Q: What does PBE+D3(BJ) give for TiMo<sub>2</sub>VTe<sub>8</sub> (Pm, #6) (-1.2% (001) biaxial strain)?
A: The lattice parameter a is 6.358 Å, the lattice constant b is 3.400 Å, the lattice parameter c is 13.10 Å, the theoretical density is 7.695 g/cm^3, the mean nearest-neighbour distance is 2.707 Å and the shortest Te nearest-neighbour distance is 2.646 Å.

Task: estimate the PBE result for Ti<sub>3</sub>V<sub>3</sub>GeSi<sub>2</sub> (P-62m, #189) (in the unit cell of Ti<sub>3</sub>Co<sub>3</sub>GeSi<sub>2</sub>).
Answer: density of states N(E) averaged over approximately E<sub>F</sub> ± 0.2 eV 0.950 states/eV per atom

Task: estimate the PET-OMat-S+D3(BJ) (machine-learned potential) result for 1T-SnSe2 (P-3m1) (-2.25% uniaxial strain along [1-100]).
Answer: volume per atom 25.5 A^3/atom
Measurements on unstrained SnSe2 (P-3m1) find a volume of 25.74 Å³/atom (diffraction).

Task: estimate the PBEsol result for Na<sub>6</sub>SiSe (P-6m2, #187).
Answer: volume per atom 26.2 A^3/atom

Q: What does PET-MAD-S 1.6+D3(BJ) (machine-learned potential) give for ZnO (F-43m, #216) (+1.6% axial strain in the [111] direction)?
A: The strain energy per atom is 1.566 meV atom⁻¹ and the longitudinal stress in uniaxial tension (+) or compression (−) is 2.772 GPa.

Q: What does LDA give for ZrTiN<sub>2</sub> (R-3m, #166)?
A: The volume per atom is 10.3 A^3/atom.

Q: What does PBE+U give for Li<sub>3</sub>Zn<sub>4</sub>VO<sub>8</sub> (C2/m, #12)?
A: The highest spin magnetic moment among all atomic sites is 0.000 μB.

Task: estimate the SevenNet-0 (machine-learned potential) result for LiBaBi (P-62m, #189).
Answer: volume per atom 35.4 A^3/atom

Q: What does rev-vdW-DF2 give for Pb<sub>8</sub>C<sub>7</sub>Ge (P3m1, #156) (at 6 GPa)?
A: The volume per atom is 18.9 A^3/atom.

Q: What does MACE-MPA-0 (machine-learned potential) give for MgPd<sub>3</sub> (Cmmm, #65) (-2.4% axial strain in the [001] direction)?
A: The strain energy per atom is 2.305 meV atom⁻¹ and the longitudinal stress in uniaxial tension (+) or compression (−) is -2.095 GPa.

Q: What does PET-OMat-S (machine-learned potential) give for TiWPS (P-6m2, #187)?
A: The stiffness matrix element C11 is 148.1 GPa, the stiffness matrix element C12 is 174.3 GPa, the stiffness matrix element C13 is 100.9 GPa, the stiffness matrix element C33 is 198.9 GPa and the stiffness matrix element C44 is 64.75 GPa.

Q: What does PET-OMat-S (machine-learned potential) give for corundum-type Ti<sub>2</sub>O<sub>3</sub> (+1% axial strain in the [11-20] direction)?
A: The strain energy per atom is 0.595 meV atom⁻¹ and the longitudinal stress in uniaxial tension (+) or compression (−) is 1.771 GPa.

Q: What does revPBE+D3 give for cuprite (Cu<sub>2</sub>O) (+1.2% (111) biaxial strain) (remark: without LO-TO splitting)?
A: The top zone-centre optical mode is 627 cm⁻¹.
In experiments on unstrained Cu2O (Pn-3m), the highest zone-centre phonon is 79 meV (Γ4- (Γ15-) mode).

Q: What does PBEsol give for K<sub>2</sub>PdC<sub>2</sub> (P-3m1, #164)?
A: The calculated E<sub>g</sub>^dir is 1.384 eV.
As measured, it has a smallest direct gap of 2.55 eV (powder, diffuse reflectance).

Q: What does PBE give for a 2D sheet of CuGaAsCl (in the unit cell of CuScAsCl)?
A: The density of states N(E) averaged over approximately E<sub>F</sub> ± 0.2 eV is 0.659 states/eV per atom.

Q: What does PBEsol give for BaPbHf<sub>2</sub>O<sub>6</sub> (P4/mmm, #123) ((001) plane strained biaxially by +1.6%, remaining dimensions unchanged) (remark: doubtful)?
A: The hole effective mass (harmonic mean over directions) is 1.504 m0.